DFT results

LiCsSO4 (Pnma) was studied in rev-vdW-DF2, where its volume per atom equals 16.1 A^3/atom. Experimentally, LiCsSO4 (Pnma) has a volume of 16.19 Å³/atom (diffraction).

Within HSE, cubic perovskite KMnF3 (Pm-3m) is found to have a volume per atom of 14.9 A^3/atom. Measurements on KMnF3 (Pm-3m) find a volume of 14.66 Å³/atom (190 K, diffraction).

wurtz-stannite CdCu2SiS4 was studied in B3LYP, where its volume per atom equals 20.4 A^3/atom. In experiments on it, the volume is 19.24 Å³/atom (diffraction).

half-Heusler BiPdLa was studied in r2SCAN0, where its volume per atom equals 27.4 A^3/atom.

NiLiPO4 (Pnma) was studied in HSE, where its volume per atom equals 9.8 A^3/atom. In experiments on it, the volume is 9.81 Å³/atom (diffraction).

Within r2SCAN+D4, claudetite (As2O3) (P21/c) is found to have a volume per atom of 15.5 A^3/atom. Measurements on it find a volume of 15.30 Å³/atom (diffraction).

GdRu2 (P63/mmc) was studied in revPBE, where its volume per atom equals 18.4 A^3/atom.

the rubidium copper zirconium sulfide RbCuZrS3 (Cmcm) was studied in rev-vdW-DF2, where its volume per atom equals 22.2 A^3/atom.

β′-ZnCu was studied in GGA-PBEsol, where its volume per atom equals 12.3 A^3/atom. Experiment gives it a volume of 12.77 Å³/atom (diffraction).

the gadolinium silicide Gd5Si3 (P63/mcm) was studied in r2SCAN+D4, where its volume per atom equals 25.3 A^3/atom. Measurements on Gd5Si3 (P63/mcm) find a volume of 25.19 Å³/atom (diffraction).

NaSmP2S6 (P21/c) was studied in DFT-LDA, where its volume per atom equals 20.5 A^3/atom. As measured, NaSmP2S6 (P21/c) has a volume of 21.80 Å³/atom (diffraction).

Within HSE06+D3, 6H-perovskite MgBa3Sb2O9 is found to have a volume per atom of 13.8 A^3/atom. As measured, MgBa3Sb2O9 (P63/mmc) has a volume of 14.21 Å³/atom (diffraction).

Within rVV10, BiAgP2S6 (P-1) is found to have a volume per atom of 22.6 A^3/atom. In experiments on it, the volume is 21.67 Å³/atom (293 K, diffraction).

Within BLYP, Li2SiO3 (Cmc21) is found to have a volume per atom of 10.3 A^3/atom. In experiments on Li2SiO3 (Cmc21), the volume is 9.83 Å³/atom (298 K, diffraction).

NiPS3 (C2/m) was studied in DFT-LDA, where its volume per atom equals 16.9 A^3/atom.

Within HSE06+D3, NaCl-type ThS is found to have a volume per atom of 22.1 A^3/atom. Measurements on ThS (Fm-3m) find a volume of 22.80 Å³/atom (diffraction).

FeB-type HfSi was studied in optB88-vdW, where its volume per atom equals 17.2 A^3/atom. Measurements on it find a volume of 16.97 Å³/atom (diffraction).

half-Heusler ZrCoSb (F-43m) was studied in PBE+U, where its volume per atom equals 18.8 A^3/atom.

Within vdW-DF3-opt2, delafossite GaCuO2 is found to have a volume per atom of 11.2 A^3/atom. Experiment gives GaCuO2 (R-3m) a volume of 11.32 Å³/atom (diffraction).

the rhenium silicide Re4Si7 (Cm) was studied in rVV10, where its volume per atom equals 14.2 A^3/atom.

FeSi-type OsSi was studied in BLYP, where its volume per atom equals 14.7 A^3/atom. Experiment gives it a volume of 13.22 Å³/atom (diffraction).

Within B3LYP, the Ti-Au compound TiAu2 (I4/mmm) is found to have a volume per atom of 17.9 A^3/atom. When it is measured, the volume is 16.74 Å³/atom (diffraction).

cubic Laves phase Cr2Nb was studied in revTPSS, where its volume per atom equals 13.6 A^3/atom. When it is measured, the volume is 14.13 Å³/atom (diffraction).

Within DFT-LDA, the Rh-Ti-Sn compound Rh2TiSn (I4/mmm) is found to have a volume per atom of 14.9 A^3/atom.

Within BEEF-vdW, tetragonal Heusler SnFeRh2 is found to have a volume per atom of 15.5 A^3/atom.

Within BEEF-vdW, rocksalt CsF is found to have a volume per atom of 29.9 A^3/atom. Experimentally, CsF (Fm-3m) has a volume of 27.11 Å³/atom (diffraction).

Within PBE0, the barium bismuth iron sulfide Ba2BiFeS5 (Pnma) is found to have a volume per atom of 27.3 A^3/atom. When Ba2BiFeS5 (Pnma) is measured, the volume is 26.52 Å³/atom (293 K, diffraction).

Si was studied in r2SCAN+rVV10, where its volume per atom equals 20.1 A^3/atom. Experimentally, Si (Fd-3m) has a volume of 20.02 Å³/atom (298 K, diffraction).

Within PBE+D3, the rhenium phosphide Re2P (Pnma) is found to have a volume per atom of 13.5 A^3/atom. In the lab, Re2P (Pnma) shows a volume of 13.62 Å³/atom (diffraction).

the potassium gadolinium fluoride K3GdF6 (P21/c) was studied in GGA-PBEsol, where its volume per atom equals 18.8 A^3/atom.

Within r2SCAN+D4, La2O2Te (I4/mmm) is found to have a volume per atom of 22.2 A^3/atom. Experimentally, it has a volume of 22.26 Å³/atom (diffraction).

Within MS2, D024 Pd3Hf (P63/mmc) is found to have a volume per atom of 15.5 A^3/atom. In the lab, Pd3Hf (P63/mmc) shows a volume of 15.57 Å³/atom (diffraction).